Benchmark for ThRu3B2 (P6/mmm)

### Lattice constant c
| source | value | notes |
|---|---|---|
| r²SCAN | 3.074 Å | calculated |
| experiment | 3.07 Å | hexagonal CeCo3B2 type |

### Band gap
| source | value | notes |
|---|---|---|
| GGA-PBE | 0.00 eV | calculated |
| GGA-PBEsol | 0.00 eV | calculated |
| r²SCAN | 0.00 eV | calculated |
| rev-vdW-DF2 | 0.00 eV | calculated |
| r²SCAN+SOC | 0.00 eV | calculated |
| WC | 0.00 eV | calculated |
| r²SCAN+rVV10 | 0.00 eV | calculated |
| experiment | 0 eV | a metal, no gap |

### Lattice constant a
| source | value | notes |
|---|---|---|
| r²SCAN | 5.516 Å | calculated |
| experiment | 5.526 Å | hexagonal CeCo3B2 type |
| experiment | 5.528 Å | diffraction |

### Volume
| source | value | notes |
|---|---|---|
| r²SCAN+SOC | 13.5 Å³/atom | calculated |
| r²SCAN | 13.5 Å³/atom | calculated |
| GGA-PBE | 13.64 Å³/atom | calculated |
| GGA-PBEsol | 13.24 Å³/atom | calculated |
| r²SCAN+rVV10 | 13.4 Å³/atom | calculated |
| PET-MAD-S 1.6 (machine-learned potential) | 13.52 Å³/atom | calculated |
| experiment | 13.54 Å³/atom | diffraction |